Task: estimate the r²SCAN result for Ru2BaO6 (Pbam).
Answer: volume per atom 12.8 Å^3/atom

Task: estimate the rVV10 result for PdBr3 (C2/m).
Answer: volume per atom 27.1 Å^3/atom

Q: What does HSE06 give for Pt5Pd3Cr2 (Pm) (remark: not the ground state; doubtful: the cell isn't fully relaxed)?
A: The volume per atom is 15.0 Å^3/atom.

Task: estimate the PBEsol result for In2TeSe (R-3m).
Answer: volume per atom 26.8 Å^3/atom

When Li2ZrF6 (P-31m) is measured, the volume is 11.09 Å³/atom (diffraction).
Task: estimate the r2SCAN+rVV10 result for trigonal dilithium hexafluorozirconate.
Answer: volume per atom 10.8 Å^3/atom

Q: What does SevenNet-l3i5 (machine-learned potential) give for CrTl2FCl3 (Immm)?
A: The volume per atom is 25.6 Å^3/atom.

When SrZnO2 (Pnma) is measured, the volume is 13.90 Å³/atom (diffraction).
Task: estimate the PBEsol result for SrZnO2 (strontium zincate) (R-3m).
Answer: volume per atom 18.6 Å^3/atom

Q: What does PBEsol give for CsRbK4Br6 (C2/m)?
A: The volume per atom is 37.6 Å^3/atom.